{"formula": "SiC", "sg": "P63/mmc, #194", "xc": "PBEsol", "atomic volume [Å3/atom]": 8.3, "measured": "SiC (R3m): volume = 10.33 Å³/atom (diffraction)"}
{"formula": "GaScO3", "sg": "R-3c, #167", "xc": "WC", "elastic stiffness c33 [GPa]": 183.3, "elastic stiffness c44 [GPa]": 70.78, "isotropic Poisson ratio (VRH)": 0.302, "vL (polycrystal) [km/s]": 7.430, "polycrystalline transverse sound velocity [km/s]": 3.956, "θD from elastic constants [K]": 582.8}
{"formula": "Sr2ZrHfO6", "sg": "P4mm, #99", "xc": "RPBE", "remark": "doubtful: it includes the strain energy of another functional's geometry", "energy per atom referenced to the P4/mmm structure [meV atom⁻¹]": -2.04}
{"formula": "TaMo2", "sg": "Fmmm, #69", "xc": "PBE", "atomic volume [Å3/atom]": 16.5}
{"formula": "Hf", "sg": "Fm-3m, #225", "xc": "r²SCAN", "elastic stiffness c44 [GPa]": 71.19, "isotropic Poisson ratio (VRH)": 0.298, "vL (polycrystal) [km/s]": 3.578, "polycrystalline transverse sound velocity [km/s]": 1.918, "θD from elastic constants [K]": 225.7, "measured": "Hf (P63/mmc): longitudinal speed of sound = 3840 m/s (polycrystal), Debye temperature = 252 K (compiled low-temperature limit); Hf (hcp, P63/mmc): Poisson's ratio = 0.26, transverse speed of sound = 2000 m/s"}
{"formula": "MgZnO2", "sg": "R-3m, #166", "case": "+1.5% [11-20] uniaxial strain", "xc": "PBEsol", "strain energy [meV atom⁻¹]": 1.503, "σ_uniaxial (tensile > 0) [GPa]": 3.523}
{"formula": "LaBiAl2O6", "sg": "R32, #155", "case": "+1% biaxial strain parallel to (0001)", "xc": "PBEsol", "calculated min. direct gap [eV]": 2.714}
{"formula": "Cd4STe2Se", "sg": "Pmm2, #25", "xc": "MACE-MPA-0 (machine-learned potential)", "enthalpy of formation [eV atom⁻¹]": -0.54}
{"formula": "SnSiGe2", "sg": "P31m", "xc": "r²SCAN", "remark": "doubtful: it includes the strain energy of another functional's geometry", "enthalpy of formation [eV atom⁻¹]": 0.10}
{"formula": "IrCo2Ni", "sg": "Pmmm", "case": "+2.4% shear strain between [010] and [001]", "xc": "PBE", "remark": "not the ground state", "near-Fermi-level density of states (DOS, window half-width ≈ 0.2 eV) [states/eV per atom]": 1.560, "average vF [10⁵ m/s]": 2.356, "near-EF spin polarization [%]": -27.47, "max. atomic spin moment ms [μB]": 1.550, "strain energy [meV atom⁻¹]": 3.219, "tangential stress [GPa]": 3.594}
{"formula": "Pt3ZnO6", "sg": "Cmmm", "case": "+1.5% uniaxial strain along [100], other dimensions held", "xc": "PBEsol", "remark": "doubtful: the gap is so narrow that the bands may be inverted", "direction-averaged hole mass mh (harmonic mean) [mₑ]": 0.887}
{"formula": "KCuMoN2", "sg": "P-4m2", "case": "-1.5% uniaxial strain along [100], other dimensions held", "xc": "PBE", "average nearest-neighbor distance ⟨dNN⟩ [Å]": 2.198, "minimum distance from Cu to its nearest neighbors [Å]": 2.040, "longest Cu–X distance (X = first-shell neighbor) [Å]": 2.054}
{"formula": "Sr2ZnWO6", "sg": "Fm-3m, #225", "xc": "PBEsol", "atomic volume [Å3/atom]": 12.5, "measured": "volume = 12.59 Å³/atom (diffraction)"}
{"formula": "BiGe2SbS5", "case": "sheet, +2.25% biaxial strain in its plane", "xc": "PET-OMat-S (machine-learned potential)", "strain energy [meV atom⁻¹]": 6.784, "mean normal membrane stress (tension positive) [N/m]": 3.112}
{"formula": "Cu5Zn8", "sg": "I-43m, #217", "case": "(001) plane strained biaxially by +1%, remaining dimensions unchanged", "xc": "PBE", "strain energy [meV atom⁻¹]": 1.685, "average in-plane stress (σxx + σyy)/2 (tensile > 0) [GPa]": 2.354}
{"formula": "Hf2ZrSnS8", "sg": "I-42m, #121", "xc": "PBEsol", "enthalpy of formation [eV atom⁻¹]": -1.18}
{"formula": "Mg2HgZn2Te5", "sg": "R3m, #160", "case": "R3m configuration, 12% heteroatomic pairs", "xc": "vdW-DF-C09", "remark": "doubtful: it includes the strain energy of another functional's geometry", "ΔE relative to the R3m ordered structure (0% unlike pairs) [meV atom⁻¹]": -0.286}
{"formula": "PtNi5Al2", "sg": "R-3m", "xc": "PBE", "remark": "doubtful", "near-Fermi-level density of states (DOS, window half-width ≈ 0.2 eV) [states/eV per atom]": 0.770}
{"formula": "WRe3S4Te4", "sg": "R3m, #160", "xc": "PBEsol", "remark": "doubtful", "near-Fermi-level density of states (DOS, window half-width ≈ 0.4 eV) [states/eV per atom]": 0.247}
{"formula": "W2TiVO8", "sg": "Immm, #71", "xc": "r²SCAN", "remark": "not the ground state", "near-Fermi-level density of states (DOS, window half-width ≈ 0.4 eV) [states/eV per atom]": 0.271, "near-EF spin polarization [%]": 48.02, "max. atomic spin moment ms [μB]": 1.507}
{"formula": "GeSi3", "sg": "P3m1, #156", "xc": "PBE", "wavenumber of the lowest-lying optical phonon at the Brillouin zone centre (negative if imaginary) [cm⁻¹]": 87.13}
{"formula": "PbZrO3", "sg": "Amm2", "case": "-0.5% biaxial strain in the (010) plane", "xc": "PBEsol", "longest O–X distance (X = first-shell neighbor) [Å]": 2.200, "(010) out-of-plane strain [%]": 0.401}
{"formula": "HfVO4", "sg": "Cmmm", "xc": "AM05", "near-Fermi-level density of states (DOS, window half-width ≈ 0.2 eV) [states/eV per atom]": 0.604, "near-EF spin polarization [%]": 100, "max. atomic spin moment ms [μB]": 0.992}
{"formula": "W3MoO12", "sg": "Pmm2", "xc": "PBEsol", "remark": "doubtful", "direction-averaged hole mass mh (harmonic mean) [mₑ]": 1.659}
{"formula": "ZrBr", "sg": "R-3m, #166", "case": "+2.4% biaxial strain parallel to (0001)", "xc": "PBE+D3(BJ)", "remark": "doubtful", "near-Fermi-level density of states (DOS, window half-width ≈ 0.2 eV) [states/eV per atom]": 0.171}
{"formula": "TiMoN2", "sg": "P-6m2", "xc": "r2SCAN+D3(BJ)+SOC", "enthalpy of formation [eV atom⁻¹]": -1.15}
{"formula": "CoNiSi2", "sg": "P21, #4", "case": "+1% [001] uniaxial strain", "xc": "LDA", "atomic volume [Å3/atom]": 10.5}
{"formula": "δ-TiN", "case": "+2% [001] uniaxial strain, lateral dimensions fixed", "xc": "PW91", "wavenumber of the lowest-lying optical phonon at the Brillouin zone centre (negative if imaginary) [cm⁻¹]": 446.2}
{"formula": "PbZrO2Br2", "sg": "P4mm, #99", "xc": "PBE+D3(BJ)", "atomic volume [Å3/atom]": 20.5}
{"formula": "SrFe2PbO6", "sg": "P4/mmm, #123", "xc": "PBEsol", "remark": "doubtful: it includes the strain energy of another functional's geometry", "enthalpy of formation [eV atom⁻¹]": -1.66}
{"formula": "zinc-blende GaSb", "sg": "F-43m, #216", "xc": "PBE0", "calculated min. direct gap [eV]": 1.597, "measured": "band gap = 0.7 eV (zincblende, 300 K)"}
{"formula": "ZrSi2O6", "sg": "C222, #21", "case": "+2.4% biaxial strain parallel to (001)", "xc": "MS2", "calculated VBM–CBM gap [eV]": 5.30}